1. Mg2Ga (space group No. 190), under 4 GPa: OFR2 density of states within about 0.4 eV of the Fermi level 0.314 states/eV per atom
2. Hf3Pd (space group Pm-3n): GGA-PBEsol bulk modulus 140 GPa
3. Rb3AlF6 (space group No. 139): vdW-DF-cx volume 18.0 Å³/atom
4. Ba2HgAs2 (space group No. 36): r2SCAN+D3(BJ) computed smallest direct gap 0.351 eV
5. Ir21B6Sn2 (space group No. 225): GGA-PBEsol formation energy -0.08 eV/atom
6. C5H10CdN4O4S2 (space group P212121), at 2 GPa: HSE06+D3(BJ) (remark: doubtful) hole mass (harmonic mean over directions) 5.744 m_e
7. CsI3 (space group No. 166): HSE formation energy -0.97 eV/atom; vs experiment: CsI3 (Pnma): formation enthalpy = -361.9 kJ/mol (298.15 K, National Bureau of Standards evaluation of measurements)
8. wurtzite InN (space group P63mc), +0.75% biaxial strain in the (0001) plane: GGA-PBEsol energy relative to the unstrained cell 1.231 meV/atom, mean in-plane stress, positive in tension 1.817 GPa
9. CoCuO4 (space group No. 109), under 8 GPa: HSE density of states within about 0.4 eV of the Fermi level 0.076 states/eV per atom, spin polarisation near the Fermi level 60.66 %, largest spin moment on one atom 0.908 μB
10. Hg5Al2 (space group C2/c): AM05 density of states within about 0.4 eV of the Fermi level 0.339 states/eV per atom
11. SrAuP (space group I-4m2): GGA-PBEsol formation energy -0.87 eV/atom
12. YNi2Ga (space group No. 194), (0001)-plane biaxial strain: -4.5%, cell clamped out of plane: r²SCAN density of states within about 0.2 eV of the Fermi level 0.561 states/eV per atom, energy relative to the unstrained cell 71.50 meV/atom, mean in-plane stress, positive in tension -16.81 GPa
13. PtPd8 (space group No. 139): PET-OMAD-S (machine-learned potential) shear modulus (Hill average) 40.26 GPa, Young's modulus (Hill average) 113.6 GPa, elastic constant C11 285.8 GPa, elastic constant C12 152.4 GPa, elastic constant C13 201.3 GPa, elastic constant C33 235.4 GPa
14. Pd3Au8 (space group C2/m): GGA-PBEsol volume 16.2 Å³/atom
15. TbMn4Au (space group F-43m): PBEsol+DMFT (remark: not the ground state) largest lasting moment of a d shell in the paramagnet 2.355 μB, largest instantaneous moment of a d shell 2.911 μB
16. Co3Si (space group Pm-3m), spins alternating (111) planes: GGA-PBEsol net magnetic moment 0.00 μB/atom
17. BaPbSn2O6 (space group Pmm2), -4.5% biaxial strain in the (010) plane: r²SCAN mean electron effective mass 0.28 m_e
18. BaSrTi2Sn4O12 (space group I4mm), -1% biaxial strain in the (001) plane: GW (G0W0@HSE06) computed band gap 3.09 eV
19. PtO (space group No. 225): SCAN density of states within about 0.2 eV of the Fermi level 0.547 states/eV per atom, mean Fermi velocity 8.257 10⁵ m/s
20. Sn2VSSe5 (space group No. 156): r2SCAN+D3(BJ) net magnetic moment 0.11 μB/atom
21. InSbS2 (space group No. 160), (0001)-plane biaxial strain: +1.5%, cell clamped out of plane: r2SCAN+rVV10 hole mass (harmonic mean over directions) 0.487 m_e, energy relative to the unstrained cell 3.241 meV/atom, mean in-plane stress, positive in tension 1.311 GPa
22. Rb3CoH6 (space group No. 225): r²SCAN Poisson's ratio (Hill average) 0.242, longitudinal speed of sound in a polycrystal 3.699 km/s, transverse speed of sound in a polycrystal 2.157 km/s, elastic Debye temperature 286.7 K
23. LaIrAg (space group No. 74): MS-PBEl density of states within about 0.2 eV of the Fermi level 0.478 states/eV per atom
24. Pb2SnSiP4 (space group No. 82): HSE volume 24.8 Å³/atom
25. ZrMoCN (space group No. 160): r²SCAN lattice constant a 3.183 Å, lattice constant c 15.51 Å, density 7.806 g/cm³, mean distance to the nearest neighbour 2.213 Å, shortest distance from Zr to its first shell of neighbours 2.272 Å, longest distance from Zr to its first shell of neighbours 2.272 Å
26. Ta3Mo5 (space group No. 44): GGA-PBEsol bulk modulus 255 GPa
27. C16H30Si2 (space group No. 2), under 1 GPa: sX-LDA computed smallest direct gap 4.450 eV, hole mass (harmonic mean over directions) 3.001 m_e
28. Al3Sb2Se (space group No. 71): GGA-PBEsol volume 21.8 Å³/atom
29. C6H12N2O4Sn (space group No. 15): HSE (remark: doubtful: it includes the strain energy of another functional's geometry) formation energy -0.48 eV/atom
30. Hf4CAs (space group No. 109): optB86b-vdW density of states within about 0.4 eV of the Fermi level 0.447 states/eV per atom
31. MgPb4SSe4 (space group No. 87): GGA-PBEsol volume 26.4 Å³/atom
32. FeCo4In5 (space group P4/mmm): r2SCAN+rVV10 net magnetic moment 0.62 μB/atom